As measured, S1 Se3 Sn4 (alloy, Pnma) has a band gap of 0.99 eV (77 K). With PBEsol, we obtain for S1 Se3 Sn4 in No. 221 (remark: doubtful: the gap is so narrow that the bands may be crossed or inverted) a calculated smallest direct gap of 0.059 eV. Calculations on Al4 As1 P3 in No. 215 with PBE yield a lattice constant a of 5.561 Å, a density of 2.663 g/cm³ and a mean distance to the nearest neighbour of 2.401 Å. With r²SCAN, we obtain for Ru2CoNi intermetallic in No. 156 (remark: doubtful: it includes the strain energy of another functional's geometry) a formation energy of 0.14 eV/atom. With PBEsol, we obtain for dicobalt germanide (Co2Ge) in No. 62 (under biaxial strain of +1% in the (010) plane) a density of states within about 0.4 eV of the Fermi level of 1.075 states/eV per atom, a spin polarisation near the Fermi level of -19.15 %, a largest spin moment on one atom of 0.551 μB, an energy relative to the unstrained cell of 2.183 meV/atom and a mean in-plane stress, positive in tension of 3.123 GPa. Calculations on Hf2 O8 Si1 Zr1 in No. 160 with PBEsol yield a density of 8.384 g/cm³, a mean distance to the nearest neighbour of 2.042 Å, a lattice constant a of 3.544 Å, a lattice constant c of 33.01 Å and a mean distance from the Si site to its 8 nearest neighbours of 2.018 Å. With WC, we obtain for CoNiGe4 (cobalt nickel germanide) in No. 166 (fixed RuNiGe4 cell) a density of states within about 0.2 eV of the Fermi level of 0.406 states/eV per atom. With PBEsol, we obtain for Sc2InN3 (scandium indium nitride) in No. 164 (under biaxial strain of -2% in the (10-10) plane) (remark: doubtful) an electron effective mass of 0.50 m_e. Calculations on HfZrTiN3 (hafnium zirconium titanium nitride) in No. 156 ([0001] axis strained uniaxially by +1%) with PBE yield a density of states within about 0.2 eV of the Fermi level of 0.358 states/eV per atom, an energy relative to the unstrained cell of 1.040 meV/atom and a uniaxial stress, positive in tension of 3.091 GPa. With LDA, we obtain for α-iron(III) fluoride (remark: doubtful) an electron effective mass of 4.07 m_e. With optB88-vdW, we obtain for Br3 Cl3 Hf2 in No. 8 a density of states within about 0.2 eV of the Fermi level of 0.670 states/eV per atom. With optB88-vdW, we obtain for C1 N2 Zr3 in No. 12 (C2/m ordering, 56% unlike pairs) a formation energy of -1.73 eV/atom. Calculations on MnIn2O4 in Fd-3m with PBE yield a largest spin moment on one atom of 3.991 μB.